DFT-LDA run on rock-salt ZrN (Fm-3m), (001) surface, 11.4 Å film (remark: doubtful: it includes the strain energy of another functional's geometry) finished: surface energy per unit area = 1.8 J/m2
r2SCAN+SOC run on TaWN2 (P-6m2, #187), (11-20)-oriented surface, film thickness 7.3 Å finished: work function φ = 4.7 eV
AM05 run on Al5GaAs6 (P31m, #157), (10-10)-oriented surface, film thickness 18.2 Å finished: calculated energy gap = 1.3 eV
GGA-PBEsol run on In2Ga2As3Sb (R3m, #160), (11-20)-oriented surface, film thickness 8.5 Å finished: EA = 3.9 eV
WC run on SC16 GaAs, (110)-oriented surface, film thickness 7.3 Å (remark: doubtful: the cells may differ in a second way, such as a distortion that only some of them made, so their differences needn't come from the stated change) finished: ionization potential (IP) = 4.8 eV; vs experiment: GaAs (F-43m): ionisation energy = 5.47 eV ((110) face, 300 K, photoelectric threshold)
GGA-PBE run on In2GaSb2As (Cm, #8), (010)-oriented surface, film thickness 6.7 Å finished: EA = 4.4 eV
r²SCAN run on D023-ZrGa3 finished: electronic density of states near the Fermi level (within about 0.2 eV) = 0.234 states/eV per atom
LAK run on Hf5CP3N (Cm) (remark: doubtful: it includes the strain energy of another functional's geometry) finished: enthalpy of mixing ΔH_mix from the I4/m end members Hf5CN4 and Hf5CP4 = 122.9 meV/atom
GGA-PBEsol run on PtNiCu2 (C2/m, #12), (010)-oriented surface, film thickness 3.9 Å finished: surface energy per unit area = 2.3 J/m2
PBE+D3(BJ) run on YTaBr4Cl4 (P2, #3) finished: ΔEf = -1.6 eV atom⁻¹
r2SCAN+D3(BJ) run on WMoSe3Te (C2/m), sheet, 1 layer (remark: doubtful) finished: ionization potential (IP) = 5.5 eV
r²SCAN run on Na2PdC2 (P-3m1, #164), P on the C site (PC), 1 of 12 replaced finished: a = 4.478 Å, c-axis length = 5.339 Å, average distance from the dopant atom to the nearest neighboring atom = 1.590 Å, per-atom volume change ΔV/V0 = 3.781 %
GGA-PBE run on HfZrTiN3 (P3m1, #156), neutral missing Ti atom (VTi), 24-atom supercell finished: electronic density of states near the Fermi level (within about 0.4 eV) = 0.292 states/eV per atom
r²SCAN run on rock-salt PbTe, neutral O in an interstitial position (O_{i}), 32-atom supercell, Pb-rich conditions (remark: doubtful: it includes the strain energy of another functional's geometry) finished: energy of formation = -0.5 eV
r²SCAN run on Li2SnN2 (P-3m1, #164), neutral missing Sn atom (VSn), 45-atom supercell finished: cell spin magnetic moment = 4 μ_B, maximum site-projected spin moment = 0.389 μ_B
r²SCAN run on Pt3Ag2 (C2/m) finished: a = 8.747 Å, unit cell dimension b = 4.002 Å, c-axis length = 6.226 Å, mass density = 16.62 g/cm3, average nearest-neighbor distance = 2.777 Å, interaxial angle β in the conventional cell = 132.7 degrees
r²SCAN run on zinc-blende CdS (F-43m) finished: average electron effective mass = 0.15 mₑ; vs experiment: CdS (P63mc): electron mass = 0.2 m_e (at Γ)
GGA-PBEsol run on ZnCr2O4 (I4_1/amd, #141) finished: a = 5.894 Å, c-axis length = 8.157 Å; vs experiment: a = 5.888, c = 8.309 Å (5.4 K, synchrotron X-ray powder diffraction)
r2SCAN+D3(BJ) run on In3Se2S (Cm, #8), 2D sheet, 2 layers thick (remark: doubtful) finished: ionization potential (IP) = 5.9 eV
GGA-PBEsol run on In3PSb2 (Imm2), (010) surface, 13.4 Å film finished: surface energy per unit area = 0.4 J/m2
PBE+D3 run on Pb4C3Ge (P-4m2, #115) (remark: doubtful: the average over energy may be far from the value at the Fermi level itself, and can even change the other way) finished: electronic density of states near the Fermi level (within about 0.4 eV) = 0.222 states/eV per atom
GGA-PBEsol run on TiSnS2Te2 (P3m1), neutral S interstitial, 24-atom cell, from the pure elements (remark: doubtful: it includes the strain energy of another functional's geometry) finished: energy of formation = -0.1 eV
GGA-PBEsol run on 2H-CuAlO2 (P6_3/mmc, #194), neutral Al-on-Cu antisite defect (AlCu), 32-atom supercell, elemental reference states finished: energy of formation = -0.5 eV
GGA-PBE run on quaternary Heusler VFeCoSi finished: calculated energy gap = 0.0 eV